First-principles data

DFT (r2SCAN) run on MoAlB MAB phase finished: bulk modulus = 225 GPa [measured: bulk modulus 232.9 GPa (layered orthorhombic MoAlB, ceramic, 300 K, resonant ultrasound spectroscopy)]
r²SCAN, quasi-harmonic to first order run on cubic Hf4BN3 (Pm-3m) finished: mean linear thermal expansion at 300 K by r2SCAN = 6.6 10⁻⁶/K, mean linear thermal expansion from 300 to 1000 K by r2SCAN = 7.7 10⁻⁶/K, mean Grüneisen parameter at 300 K by r2SCAN = 1.81, thermal pressure coefficient at 300 K by r2SCAN = 4.89 MPa/K
hybrid DFT (HSE06) run on orthorhombic ScInTe3 (Cmc21) finished: computed least direct gap = 1.20 eV
DFT (r2SCAN) run on hexagonal Ni2MnTe3 (P63/mmc) finished: volume = 20.7 Å³ per atom
DFT (r2SCAN) run on rhombohedral ScZr3TaC5 (10-110) surface (R3m), slab: large finished: adsorption energy of F by r2SCAN = -1.307 eV
DFT (r2SCAN) run on YNi2Si (Pnma), (101) surface finished: adsorption energy of O by r2SCAN = -1.81 eV
DFT (r2SCAN) run on tetragonal MnNiAl2 (P4/mmm), neutral manganese-site vacancy (V_Mn), Mn-rich conditions finished: formation energy = 1.28 eV
r²SCAN+rVV10 run on tetragonal AgMgInSe3 (P-4) finished: volume = 27.0 Å³ per atom
DFT (r2SCAN) run on orthorhombic V2B3 (Cmcm), Os in dilute solid solution finished: heat of solution of Os on V's site = 0.17 eV, heat of solution of Os on V's site at saturation = 0.30 eV, change of volume by one atom of Os on V's site = 1.5 Å³
r²SCAN+rVV10 run on tetragonal BaGe2P2 (1 0 1) surface (P42mc) (remark: may be polar) finished: surface energy = 0.85 J/m²
DFT (r2SCAN) run on tetragonal Zn3Ga2Ge3N8 (P-4) finished: volume = 11.3 Å³ per atom
DFT (r2SCAN) run on rhombohedral Mn2Fe5Al (10-10) surface (R-3m) finished: surface energy = 2.11 J/m²
band alignment in G0W0 (on r²SCAN's bands) run on monoclinic Cs2W(O2)4 (0 1 0) surface (P21/c) (remark: about 0.6 eV less on a face of like energy) finished: ionisation energy by G0W0 = 7.12 eV, electron affinity by G0W0 at the most stable face = 1.63 eV
DFT (r2SCAN) run on hexagonal SrCo2Al9 (10-11) surface (P6/mmm), spin-unpolarized finished: work function = 3.71 eV
r²SCAN+U+rVV10 run on orthorhombic NiSO4 (Cmcm) finished: volume = 10.5 Å³ per atom [measured: volume 10.68 Å³/atom (diffraction)]
r²SCAN+rVV10 run on S8O (Pca21) finished: formation energy = -0.13 eV per atom
r²SCAN+rVV10 run on tetragonal Ba5O4 (I4/m) finished: volume = 23.9 Å³ per atom
DFT (r2SCAN) run on RuH (Fm-3m) finished: bulk modulus = 298 GPa
hybrid DFT (HSE06) run on monoclinic In2SnS4 (C2/m) finished: computed least direct gap = 1.55 eV
DFT (r2SCAN) run on hexagonal Ni2SbTe (P-6m2) finished: computed band gap = 0.00 eV
DFT (r2SCAN) run on rhombohedral Ca2RhZn6 (R-3m) finished: shear modulus = 32 GPa, Young's modulus = 84 GPa
a fit to the RPA's screening (on r²SCAN's bands) run on monoclinic BiAuO2 (C2/c) finished: inverse range of the screening = 1.25 Å⁻¹
DFT (r2SCAN) run on orthorhombic Hf4N (Pmna) finished: net magnetic moment = 0.00 μB per atom
DFT (r2SCAN) run on rhombohedral Ti8O13 (10-11) surface (R-3) finished: surface energy = 0.95 J/m²